Computed values

Task: estimate the HSE06 result for TlBiSb2O8 (C2).
Answer: calculated direct gap Eg^dir 2.71 eV

Task: estimate the r2SCAN result for KAu(IO3)4 (C2).
Answer: atomic volume 16.3 Å3/atom

Task: estimate the r2SCAN+rVV10 result for the (110) surface of BeUO4 (Cmcm).
Answer: surface energy 0.61 J m-2

Task: estimate the r2SCAN result for Y3Pd13Sb2 (P4/mmm).
Answer: magnetization M 0.00 μ_B/atom

Q: What does the study of adsorption in BEEF-vdW (on RPBE's structures) give for TmNi4In (100) (F-43m)?
A: The BEEF-vdW ensemble spread of the O* binding energy is 0.15 eV.

Q: What does r2SCAN give for Lu2AcCu3Si3 (P-6m2)?
A: The ρ_calc is 8.22 g/cm³, the E_compound − E_competing phases is -2 meV/atom, the cohesive energy of the solid is 4.86 eV/atom and the DOS at the Fermi level is 0.29 per eV per atom.

Q: What does r2SCAN+rVV10 give for LaGeTe (110) (I4/mmm) (alternative termination) (remark: perhaps lowered by a distortion)?
A: The surface energy is 0.34 J m-2.

Task: estimate the vdW-DF3-opt2 result for Cs3I2 (R-3m).
Answer: calculated band gap 0.00 eV

Task: estimate the r2SCAN result for ZrPt2Zn (Fm-3m).
Answer: magnetization M 0.00 μ_B/atom

Task: estimate the HSE06 result for Rb2SnO2 (P21/c).
Answer: calculated direct gap Eg^dir 2.77 eV

Q: What does PBEsol give for Si: silicon with 1 P and 2 Sb added, and 4 Si removed, in charge state +2, structure f4f569?
A: The energy relative to the starting structure is 0.07 eV.

Q: What does r2SCAN give for Nb3B3C (Cmcm)?
A: The atomic volume is 10.5 Å3/atom.
In experiments on it, the volume is 10.47 Å³/atom (diffraction).